Simulation summary

formula & space group & system & method & remark & result & experiment \\
\hline
Sr2Li2SSeF2 & P4mm & - & SevenNet-l3i5 (machine-learned potential) & - & stiffness matrix element C44 29.02 GPa; Poisson's ratio (Voigt–Reuss–Hill average) 0.268; longitudinal acoustic velocity (polycrystalline average) 4.909 km s⁻¹; polycrystalline transverse sound velocity 2.762 km s⁻¹; θ_D from elastic constants 344.6 K & - \\
YCu₄Zn₂ & No. 139 & - & MS0 & doubtful: it includes the strain energy of another functional's geometry & ΔH_f -0.26 eV/atom & - \\
Cs3KRb2Au3F3 & Cm & - & r²SCAN & without LO-TO splitting & highest optical phonon frequency at Γ 198 cm^-1 & - \\
Mg₃Ir₂RhAl₃ & No. 189 & - & r²SCAN & - & density of electronic states g(E) within roughly 0.2 eV on either side of the Fermi level 0.362 states/eV per atom & - \\
LaIrAs & No. 109 & +1% biaxial strain parallel to (100) & r²SCAN & - & density of electronic states g(E) within roughly 0.2 eV on either side of the Fermi level 0.528 states/eV per atom; E_strain 2.323 meV atom⁻¹; mean in-plane stress σ_∥ (positive = tensile) 1.707 GPa & - \\
Ta₂ZrTiN₄ & No. 156 & - & vdW-DF3-opt2 & - & ΔH_f -1.59 eV/atom & - \\
Ir₂CoNi & No. 12 & uniaxially strained by -0.75% along [100] & GGA-PBEsol & - & calculated electronic band gap 0.00 eV & - \\
RbLi₂InBr₅Cl & No. 1 & under 1 GPa & WC & - & calculated electronic band gap 2.86 eV & - \\
AgMnCdAlO₄ & No. 82 & - & HSE & - & maximum local spin moment 4.280 μB; formation energy referenced to the I4̄2m phases of AgCd₂AlO₄ and AgMn₂AlO₄ -6.230 meV atom⁻¹ & - \\
KAg3HfSe4 & P-43m & - & GGA-PBEsol & - & ΔH_f -0.69 eV/atom & - \\
CdIn2SiO6 & R-3 & - & GGA-PBEsol & - & volume per atom 11.4 A^3/atom & - \\
B20 RuGe & - & uniaxially strained by +1% along [111] & r²SCAN & - & volume per atom 14.4 A^3/atom & - \\
Y₂Cu₃Si & No. 166 & - & GGA-PBEsol & - & electrical resistivity at 300 K 44.9 micro-ohm cm & - \\
Cs2CaTe2 & Ibam & - & r²SCAN & - & volume per atom 50.7 A^3/atom & - \\
indium arsenide & No. 205 & - & PET-MAD-S 1.6+D3(BJ) (machine-learned potential) & without LO-TO splitting & highest optical phonon frequency at Γ 219 cm^-1 & InAs (zinc blende, F-43m): highest zone-centre phonon = 217.3 cm⁻¹ (300 K, Raman) \\
BaHOBr & No. 186 & in the SrHOBr lattice & SevenNet-l3i5 (machine-learned potential) & - & lowest optical phonon frequency at Γ (imaginary shown as negative) 31.74 cm^-1 & - \\
La₂PdZnAs₂O₂ & No. 115 & +2.4% biaxial strain in (110), no Poisson relaxation & HLE17 & - & calculated electronic band gap 0.00 eV & - \\
AlZrIn₆ & No. 123 & - & PET-MAD-S 1.6 (machine-learned potential) & - & stiffness matrix element C44 28.59 GPa; Poisson's ratio (Voigt–Reuss–Hill average) 0.344; longitudinal acoustic velocity (polycrystalline average) 3.496 km s⁻¹; polycrystalline transverse sound velocity 1.705 km s⁻¹; θ_D from elastic constants 201.9 K & - \\
LiGeN & No. 186 & - & HSE & - & a 2.975 Å; unit-cell parameter c 9.356 Å; mass density 4.333 g cm⁻³; average nearest-neighbor distance 2.036 Å & - \\
InAl₄SbAs₄ & No. 44 & +0.5% biaxial strain parallel to (001) & TM & - & E_strain 0.349 meV atom⁻¹; mean in-plane stress σ_∥ (positive = tensile) 0.460 GPa & - \\
Cs₂OsO₂Cl₄ & No. 12 & - & BEEF-vdW & doubtful & harmonic mean of the directional hole effective masses 5.697 m0 & - \\
Na₃AuO & No. 221 & +3% biaxial strain in (001), no Poisson relaxation & BEEF-vdW & - & E_strain 7.206 meV atom⁻¹; mean in-plane stress σ_∥ (positive = tensile) 1.957 GPa & - \\
antiperovskite Lu3AlC & Pm-3m & - & r²SCAN & - & lowest optical phonon frequency at Γ (imaginary shown as negative) 85.94 cm^-1 & - \\
Pb₃PtS₇Te & No. 160 & - & rev-vdW-DF2 & - & volume per atom 26.8 A^3/atom & - \\
Cu2GaAlOSe3 & P1 & - & GGA-PBEsol & - & B_0 74 GPa & - \\
AlB2P2As & I-4m2 & - & WC & - & harmonic mean of the directional hole effective masses 0.283 m0 & - \\
AgCuZn₂ & No. 139 & - & GGA-PBEsol & - & density of electronic states g(E) within roughly 0.2 eV on either side of the Fermi level 0.252 states/eV per atom; Fermi velocity averaged over the Fermi surface 13.44 10⁵ m/s; Hill-averaged shear modulus G_H 30.75 GPa; aggregate Young's modulus Y (VRH) 85.20 GPa; stiffness matrix element C11 146.2 GPa; stiffness matrix element C12 104.0 GPa & - \\
Sc₂InN₃ & No. 71 & - & HSE & - & calculated electronic band gap 2.26 eV & - \\
LaNbO4 & I41/amd & - & PBEsol0 & - & calculated direct gap E_g,dir 6.545 eV & LaNbO4 (monoclinic fergusonite, C2/c): band gap = 4.35 eV (powder, UV-vis diffuse reflectance) \\
Hg₆SSe₂Te₃ & No. 156 & - & r²SCAN & without LO-TO splitting & highest optical phonon frequency at Γ 238 cm^-1 & - \\
MgAgZn & No. 74 & - & HSE & - & ΔH_f -0.17 eV/atom & - \\
LaCu2Ga3 & P6/mmm & - & BLYP & - & density of electronic states g(E) within roughly 0.2 eV on either side of the Fermi level 0.372 states/eV per atom & - \\